With PBE+D4, we obtain for a Li₂HOI(001) slab [Pnma] (9.7 Å film) (remark: doubtful: it includes the strain energy of another functional's geometry) a surface energy of 0.28 J/m2.

With r²SCAN, we obtain for a neutral vacant N site (site 3 of 8) in SnGe₃Si₂N₈ [Pm] (42-atom cell) (remark: doubtful) a net spin moment of the cell of 1 μB.

With PBE+D3(BJ), we obtain for a 2D sheet of 3R-TaS₂ [R3m] (2 layers) a work function of 5.97 eV. Measurements on TaS2 (P63/mmc) find a work function of 5.6 eV.

With PBE, we obtain for Ti at the Al position in In₂Ga₃AlN₆ [P3m1] (1 in 4) a substitution energy of 0.34 eV.

Calculations on Nb at the Sn position in ZrSnSe₄ [P2/m] (1 in 4) with vdW-DF-C09 yield a density of states within about 0.4 eV of the Fermi level of 0.262 states/eV per atom.

Calculations on a CrB-type CaSi(001) slab (9.7 Å film) with revPBE+D3(BJ) (remark: doubtful) yield a density of states within about 0.2 eV of the Fermi level of 0.240 states/eV per atom.

Calculations on Th4CdCu [I422] with r²SCAN yield a theoretical band gap of 0.00 eV.

Calculations on the (100) surface of CoNiB2 [Pmn21] (7.4 Å film) with PBEsol yield a mean distance to the nearest neighbour of 1.919 Å, a distance between the film's outermost nuclei of 5.887 Å and a shortest distance between two atoms of 1.773 Å.

With PBEsol, we obtain for NaLiNb₂O₆ [R3] a lattice constant a of 5.274 Å, a lattice constant c of 14.83 Å, a density of 4.346 g/cm³, a mean distance to the nearest neighbour of 1.962 Å and a mean distance from Nb to its 3 nearest neighbours of 1.889 Å.

Calculations on a neutral vacant Ti site (site 2 of 3) in Ti₃NbAl₂C₂ [P3m1] (32-atom cell) with PBE yield a mean outward shift of the defect site's first shell of neighbours of 0.084 Å and a largest shift of a host atom of 0.084 Å.

Calculations on the (010) surface of wolframite InTaO4 [P2/c] (5.8 Å film) with PBEsol yield a theoretical band gap of 2.84 eV.

Calculations on a 2D sheet of WMoTe₄ [Pmn2₁] (2 layers) with optB88-vdW yield a density of states within about 0.2 eV of the Fermi level of 0.226 states/eV per atom.

With PBEsol, we obtain for a neutral Zr interstitial in ZrCuSi₂ [P4/nmm] (32-atom cell) a density of states within about 0.4 eV of the Fermi level of 0.282 states/eV per atom.

With r2SCAN+SOC, we obtain for SnCdSeTe [R3m] a density of states within about 0.4 eV of the Fermi level of 0.128 states/eV per atom.

Calculations on NbW₂CN₂ [P6̄m2] with LDA yield a volume of 10.2 Å³/atom.

With PBE, we obtain for Rh3Co7Ru2 [P321] a net moment of 0.76 μB/atom.

With PBE, we obtain for a L10 FePd(110) slab [P4/mmm] (7.7 Å film) a density of states within about 0.2 eV of the Fermi level of 0.965 states/eV per atom, a spin polarisation near the Fermi level of -71.71 % and a largest spin moment on one atom of 3.147 μB.

With PBEsol, we obtain for Bi substituting for Hf (4-fold site) in Hf3N4 [I41/amd] (1 in 12) a lattice constant a of 6.400 Å, a lattice constant c of 9.026 Å, a mean distance from the doped site to its 4 nearest neighbours of 2.201 Å and a change in volume per atom of 1.958 %.

Calculations on a neutral Se-on-S antisite in NbWSSe₃ [P3m1] (24-atom cell) with PBE yield a density of states within about 0.4 eV of the Fermi level of 0.385 states/eV per atom.

With PET-MAD-S 1.6 (machine-learned potential), we obtain for ZrTi₄N₅ [I4/mmm] an energy of formation of -1.94 eV/atom.

Calculations on a neutral vacant N site (site 2 of 3) in Hf₅N₅O₂ [C2/m] (36-atom cell, from the pure elements) with r²SCAN (remark: doubtful: it includes the strain energy of another functional's geometry) yield a defect formation energy of 3.89 eV.

Calculations on a neutral Zn-on-Te antisite (4-fold site) in Hg2ZnTe3 [C2] (under -2% of biaxial strain in the (100) plane (on the ordered crystal's own axes), 24-atom cell) with PBEsol yield a mean outward shift of the defect site's first shell of neighbours of -0.076 Å and a largest shift of a host atom of 0.236 Å.

With PBEsol, we obtain for a TiTaC(112̄0) slab [P3m1] (6.1 Å film) a mean distance to the nearest neighbour of 2.062 Å, a distance between the film's outermost nuclei of 4.512 Å and a shortest distance between two atoms of 2.020 Å.

With RPBE, we obtain for a Ni₂PAs(010) slab [C2/m] (5.2 Å film) a work function of 4.54 eV.